Simulation summary

rock-salt CaO in Fm-3m ([110] axis strained uniaxially by -1.2%) was studied in rigid-ion Morse (force field), where its volume equals 13.5 Å³ per atom. Experiment gives unstrained CaO (Fm-3m) a volume of 13.92 Å³/atom (300 K, diffraction).
monoclinic Te2SeSO8 in Cm ([100] axis strained uniaxially by -0.8%) was studied in DD-r²SCANH, where its computed band gap equals 5.04 eV.
trigonal BaTiSe3 in P3m1 was studied in SevenNet-l3i5 (machine-learned potential) (remark: without LO-TO splitting), where its highest zone-center phonon equals 258 cm⁻¹.
tetragonal Ti2VAu in P42/mmc was studied in PBEsol+SOC (remark: doubtful: it includes the strain energy of another functional's geometry), where its formation energy equals -0.33 eV per atom.
Within PET-OMat-S (machine-learned potential), Cu3NS4 in I-42m is found to have a formation energy of 0.20 eV per atom.
tetragonal Ba2Ag4InSi3 in P-4m2 was studied in HSE, where its computed band gap equals 0.00 eV.
Within RPA@r²SCAN, RbAuC2 in P4/mmm is found to have a formation energy of 0.16 eV per atom.
Within GLLB-SC, triclinic AlGa4NP4 in P1 (-1.6% (001) biaxial strain) is found to have a computed smallest direct gap of 2.815 eV.